DFT results

With r2SCAN, we obtain for MgNi2Zr (P4/mmm) a lowest optical phonon at the zone centre (negative if imaginary) of 140.7 cm⁻¹, a resistivity from phonons at 300 K (in the basal plane) of 17.86 μΩ cm, a resistivity from phonons at 300 K (along c) of 18.43 μΩ cm, an electron-phonon coupling constant λ of 0.474 and an electrons' mean free path at 300 K of 5.822 nm.
With DD-RSH-CAM, we obtain for C4Hf2SnTi (P3m1) a computed smallest direct gap of 1.842 eV.
Calculations on Ta2N (P-31m) with PBEsol yield a lowest optical phonon at the zone centre (negative if imaginary) of 112.5 cm⁻¹.
Calculations on PtSb2 (Pnnm) with r2SCAN (remark: without LO-TO splitting) yield a highest zone-center phonon frequency of 204 cm⁻¹. Experimentally, PtSb2 (Pa-3) has a highest zone-centre phonon of 202 cm⁻¹ (single crystal, 295 K, far-infrared reflectivity).
Calculations on Ba2Ge (Fm-3m) with r2SCAN yield a shear modulus (Hill average) of 11.41 GPa, a Young's modulus (Hill average) of 29.23 GPa, an elastic constant C11 of 49.91 GPa, an elastic constant C12 of 8.37 GPa and an elastic constant C44 of 7.47 GPa.
With r2SCAN, we obtain for BaIn2Ga2 (I4/mmm) (+3.6% biaxial strain in the (110) plane, other dimensions held) a lowest optical phonon at the zone centre (negative if imaginary) of 41.64 cm⁻¹.
With r2SCAN, we obtain for AlPSSe3 (P1) a static dielectric constant of 7.8.
Calculations on MoPt2Se4Te2 (C2/m) with rVV10+SOC yield a net magnetic moment of 0.26 μB per atom.
With PBEsol, we obtain for RhTa3 (Pm-3n) a volume of 16.7 Å³ per atom.
Calculations on tetragonal PbTiO3 (P4mm) (+0.75% uniaxial strain along [110]) with DD-RSH-CAM yield a computed smallest direct gap of 4.334 eV.
Calculations on AlTe (P-3m1) with rVV10 yield a lowest optical phonon at the zone centre (negative if imaginary) of 48.86 cm⁻¹.
With WC, we obtain for NiPRh (F-43m) an elastic constant C44 of 66.17 GPa, a Poisson's ratio (Hill average) of 0.367, a longitudinal speed of sound in a polycrystal of 6.213 km/s, a transverse speed of sound in a polycrystal of 2.844 km/s and an elastic Debye temperature of 406.8 K.
With r2SCAN, we obtain for F3KLi2 (Immm) (-0.8% isotropic strain within the (010) plane) an energy relative to the unstrained cell of 0.436 meV/atom and a mean in-plane stress, positive in tension of -0.778 GPa.
With PET-OMAD-S (machine-learned potential), we obtain for GeNiTa (Pnma) (remark: without LO-TO splitting) a highest zone-center phonon frequency of 301 cm⁻¹.
With mBEEF, we obtain for Ge3PbSi (Imm2) (uniaxial strain ∥ [010]: -3%) a computed band gap of 0.00 eV.
Calculations on Mg3Zn5Ge4 (P-43m) with PBEsol yield a bulk modulus of 63 GPa.
With HISS, we obtain for ClCsHORb (P1) a computed smallest direct gap of 5.621 eV.
With SOGGA, we obtain for AlC2GaTa4 (P-6m2) a formation energy of -0.59 eV per atom.
Calculations on Al3Co2Mn (Cmmm) with MS1 (remark: not the ground state; doubtful: it includes the strain energy of another functional's geometry) yield a formation energy of -0.46 eV per atom.
Calculations on Cl4K2Yb (I4/mmm) with PET-OMat-S (machine-learned potential) yield a lowest optical phonon at the zone centre (negative if imaginary) of 31.31 cm⁻¹.
With AM05, we obtain for O6PbSc2Ti (R3) a computed band gap of 2.49 eV.
Calculations on C4Sn2TiV (P3m1) with PET-OMat-S (machine-learned potential) (remark: without LO-TO splitting) yield a highest zone-center phonon frequency of 663 cm⁻¹.
With MACE-MPA-0 (machine-learned potential), we obtain for CdSc2Zr2 (I4/mmm) a lowest optical phonon at the zone centre (negative if imaginary) of 75.59 cm⁻¹.
Calculations on CTi6 (Cmmm) (at the lattice parameters of Ti6O) with revTPSS yield a density of states within about 0.2 eV of the Fermi level of 0.790 states/eV per atom.
Calculations on Ag2InY3 (P4/mmm) with HSE06 yield a density of states within about 0.2 eV of the Fermi level of 0.524 states/eV per atom.
With PBEsol, we obtain for SrCo2In2 (I4/mmm) a density of states within about 0.2 eV of the Fermi level of 0.529 states/eV per atom.
Calculations on GaNaO8Se2 (C2/m) with HSE12s yield a computed smallest direct gap of 5.791 eV, a shear modulus (Hill average) of 28.53 GPa, a Young's modulus (Hill average) of 68.52 GPa, a Poisson's ratio (Hill average) of 0.201, a longitudinal speed of sound in a polycrystal of 4.394 km/s and a transverse speed of sound in a polycrystal of 2.688 km/s.
With r2SCAN, we obtain for Cl2HgO2Sr2 (C2/m) (+1% isotropic strain within the (001) plane) a lowest optical phonon at the zone centre (negative if imaginary) of 41.98 cm⁻¹, a mean electronic relative permittivity of 3.295 and a long-wavelength refractive index (mean over directions) of 1.815.
With HSE06, we obtain for In4AsPSb2 (Cm) (+2.4% shear strain between [010] and [100]) a computed band gap of 0.30 eV.
Calculations on C4Si2TiV (P3m1) (at the lattice parameters of WTiSi2C4) with MACE-MPA-0 (machine-learned potential) yield a lowest optical phonon at the zone centre (negative if imaginary) of 82.04 cm⁻¹.
Calculations on Co4Ni2Pt3 (C2/m) with EAM (force field) yield a volume of 12.3 Å³ per atom.
With r2SCAN, we obtain for As2BGa (R3m) (pressure: 7.5 GPa) a lattice constant a of 3.603 Å, a lattice constant c of 18.06 Å, a density of 5.650 g/cm³, a mean distance to the nearest neighbour of 2.136 Å, a shortest distance from B to its first shell of neighbours of 2.035 Å and a longest distance from B to its first shell of neighbours of 2.172 Å.